First-principles data

| Formula | Space group | Case | Theory | Remark | Result | expt. |
|---|---|---|---|---|---|---|
| Pb2ZrGeO6 | #25 | - | PBE+D3(BJ) | doubtful | calculated band-gap energy 2.1 eV | - |
| CdTe (cadmium(II) telluride) | #180 | - | PET-MAD-S 1.6+D3(BJ) (machine-learned potential) | - | VRH shear modulus G 16.92 GPa; E_Hill 45.13 GPa; ν (Hill average) 0.334; longitudinal sound velocity v_l (polycrystalline) 3.232 km/s; transverse elastic wave velocity in the polycrystal 1.615 km/s; Debye temperature from elastic wave velocities 172.2 K | CdTe (F-43m): shear modulus 14.2 GPa, Poisson's ratio 0.4, longitudinal speed of sound 3.08 km/s; CdTe (cubic, F-43m): Debye temperature 160 K; CdTe (zincblende, F-43m): Young's modulus 37 GPa, transverse speed of sound 1.7 km/s (300 K) |
| Sr2ZrPbO6 | #87 | - | SevenNet-0 (machine-learned potential) | - | softest optical mode frequency at q = 0 (negative if unstable) -112.8 cm^-1 | - |
| ZrHf3O8 | #115 | - | GGA-PBE | - | lattice parameter a 4.024 Å; lattice parameter c 10.66 Å; D_calc 7.260 g cm⁻³; mean nearest-neighbour distance 2.077 Å | - |
| CsRbPb2Br6 | P4/mmm | on the lattice of CsRbPb2Cl6 | PBE+D3(BJ) | - | calculated E_g^dir 0.846 eV | - |
| rutile GeO2 | P42/mnm | - | RPBE | - | V/N 10 Å³/atom | volume 9.21 Å³/atom (diffraction) |
| Pb3ZrTi2O9 | #99 | +0.75% equibiaxial strain in (001) | GGA-PBE | - | electron effective mass 0.95 m₀ | - |
| Bi2TiAlO6 | #225 | pressurized to 6 GPa | GGA-PBEsol | doubtful | D(E) averaged from about 0.2 eV below to about 0.2 eV above E_F 0.318 states/eV per atom | - |
| AuZn3 | #166 | - | SCAN | doubtful | avg. Fermi velocity v_F 11.30 10⁵ m/s | - |
| Zr2Mo2InTe8 | Imm2 | +1% biaxial strain in the (001) plane | GGA-PBE | - | D(E) averaged from about 0.4 eV below to about 0.4 eV above E_F 0.359 states/eV per atom; spin polarization around the Fermi energy -6.02 %; maximum spin magnetic moment on a single atom 0.159 μB; elastic strain energy 1.160 meV/atom; avg. in-plane stress (+ = tension) 0.729 GPa | - |
| SrIn2S4 (strontium thioindate) | #66 | +3% [010]/[100] shear strain | GGA-PBE | - | electron effective mass 0.27 m₀ | - |
| InAlAsSb | #25 | - | GGA-PBEsol | - | E_f -0.2 eV/atom | - |
| GeC7 | #215 | - | HSE06@PBE | - | calculated E_g^dir 3.575 eV | - |
| Ge4SSe2Te | Pm | +1% biaxial strain in the (001) plane | r2SCAN+rVV10 | - | harmonic mean of the directional hole effective masses 0.370 m₀ | - |
| Hf2ZrCN2 | #5 | C2 site ordering | GGA-PBE | - | V/N 12 Å³/atom | - |
| elpasolite cesium lithium lanthanum chloride | #225 | pressurized to 2 GPa | GGA-PBE | - | softest optical mode frequency at q = 0 (negative if unstable) 19.36 cm^-1; average ε_∞ 3.006 | - |
| FeAg | #166 | - | EAM (force field) | - | V/N 15 Å³/atom | - |
| HfTaNb5N7 | #8 | - | MACE-MPA-0 (machine-learned potential) | - | E_f -1.1 eV/atom | - |
| LaPt2Si | #166 | - | BLYP | - | V/N 22 Å³/atom | - |
| GeBi2STe3 | - | free-standing 2D crystal | GGA-PBE | doubtful | VBM depth below vacuum 5.4 eV | - |
| tetragonal barium metatitanate | #99 | +2.4% strain applied along the [001] axis | rigid-ion Morse (force field) | doubtful | elastic strain energy 2.860 meV/atom; uniaxial stress (tension positive) 2.899 GPa | - |
| MnFeCo2 | #10 | - | GGA-PBE | - | avg. Fermi velocity v_F 2.696 10⁵ m/s; spin polarization around the Fermi energy -5.37 %; maximum spin magnetic moment on a single atom 2.618 μB | - |
| ScB7N8 | #8 | - | r2SCAN+D3(BJ) | - | ⟨d_NN⟩ (Sc site, 3-fold coordination) 1.993 Å | - |
| alpha-bismuth iron oxide | - | +1.5% biaxial strain in (0001), no Poisson relaxation | GGA-PBEsol | - | mean nearest-neighbour distance 2.018 Å; distance from oxygen to the closest atom in its first coordination shell 1.949 Å; maximum first-shell bond length around oxygen 2.484 Å | - |
| Sc2O3 (scandium sesquioxide) | #167 | +1% strain applied along the [0001] axis | GGA-PBEsol | - | softest optical mode frequency at q = 0 (negative if unstable) 201.7 cm^-1; average ε_∞ 4.821; n_avg (long-wavelength limit, mean over directions) 2.196; signed birefringence (n_ε − n_ω) -0.075 | unstrained Sc2O3 (Ia-3): electronic permittivity 3.96 (square of refractive index); unstrained Sc2O3 (cubic, Ia-3): refractive index 1.9943 (at 589 nm) |
| MgLa2TiO6 | #14 | +1.5% [010]/[100] shear strain | GGA-PBEsol | - | mean nearest-neighbour distance 2.051 Å; distance from magnesium to the closest atom in its first coordination shell 2.046 Å; maximum first-shell bond length around magnesium 2.085 Å | - |
| 1T-HfSe2 | P-3m1 | - | rev-vdW-DF2 | - | electron effective mass 0.44 m₀ | - |
| W4SSe6Te | #8 | -2.25% equibiaxial strain in (100) | rev-vdW-DF2 | - | harmonic mean of the directional hole effective masses 1.277 m₀; elastic strain energy 15.32 meV/atom; avg. in-plane stress (+ = tension) -5.335 GPa | - |
| Cr3RuAg4B2 | P4/mbm | - | GGA-PBE | - | V/N 15 Å³/atom | - |
| Sr2GdAu8Sn3 | #58 | - | PBE+U | - | net spin moment 0.5 μ_B/atom | - |
| V13Ni3 | #123 | - | GGA-PBEsol | - | D(E) averaged from about 0.4 eV below to about 0.4 eV above E_F 1.220 states/eV per atom | - |
| Co2Ni | P4/nmm | - | GGA-PBEsol | - | calculated band-gap energy 0.0 eV | - |